formula	symmetry	functional	remark	atomic volume [Å^3/atom]	experimental value
ordered CaAg₂Sn₀.₅Ge₁.₅	Amm2	DFT (PBEsol)	-	20.9	-
lithium azide (LiN₃)	-	r2SCAN+rVV10	-	10.4	-
Sn4Sb2Te5Se3	P1	DFT (r2SCAN)	-	32.5	-
InSe₂	C2/m	HSE06+D3	-	26.3	-
Sn₂HfSe₆	P3̄1m	rev-vdW-DF2	-	26.0	-
Fe₃Mn₂Ge₃	R3̄m	DFT (PBEsol)	doubtful	11.3	-
Cs2CaCd2S4	C2/m	DFT (r2SCAN)	-	29.3	-
CaMg5ZnCu	Imm2	HSEsol	-	22.0	-
SnYSi	Fdd2	DFT (PBEsol)	-	23.4	-
BiCa₄Te₂Br	Cccm	PET-MAD-S 1.6+D3(BJ) (machine-learned potential)	-	31.5	-
Ni₃PtRu₂Co	Imm2	DFT (PBEsol)	-	12.0	-
Pd₃Au₄	Immm	hybrid DFT (HSE06)	-	16.4	-
CuRbCl₃	I4/mcm	DFT (PBEsol)	-	23.2	CuRbCl3 (Pbcn): volume = 25.63 Å³/atom (diffraction)
Nb₂TaSi₄Ge₂	P1	PET-OMAD-S (machine-learned potential)	-	14.9	-
NbTl₂CsTe₄	I4̄2m	r2SCAN+D3(BJ)	-	39.2	-
K5CuSb2	R-3m	DFT (PBEsol)	-	34.9	-